Calculated properties

According to QSGW, Sr2MgBi2 [Cmc21] has a calculated E_gap of 1.29 eV. At the HSE06 hybrid DFT level, the (010) surface of Nb2WTiO8 [Cmmm] (6.9 Å film) shows a calculated E_gap of 0.00 eV. According to HISS, a (010) slab of rubidium tin trichloride [Amm2, orthorhombic] (film thickness 11.4 Å) (remark: doubtful: the cells may differ in a second way, such as a distortion that only some of them made, so their differences needn't come from the stated change) has a calculated E_gap of 3.43 eV. At the AM05 level, a (001) thin film of Y2Pt6Al (approximately 12 Å thick, indexed in the unit cell of the ordered structure) shows a calculated E_gap of 0.00 eV. At the HSE03 level, a (100) slab of zirconium monosulfide [P4/nmm, tetragonal] (film thickness 16.1 Å) shows a calculated E_gap of 0.00 eV. As measured, bulk ZrS (NaCl type, Fm-3m) has a band gap of 0 eV (a metal, no gap). At the HSE06 hybrid DFT level, a (100) slab of Cd5Se3Te2 [I-4m2, tetragonal] (film thickness 4.4 Å) shows a calculated E_gap of 2.52 eV. In the lab, CdSe0.6Te0.4 (hexagonal, P63mc) shows a band gap of 1.55 eV (film, optical absorption). According to HSE12s, V5Mo7 [C2/m, monoclinic] has a calculated E_gap of 0.00 eV. At the PBEsol+D3(BJ) level, CdZn4S2Te3 [R3m, rhombohedral] shows a calculated E_gap of 0.53 eV.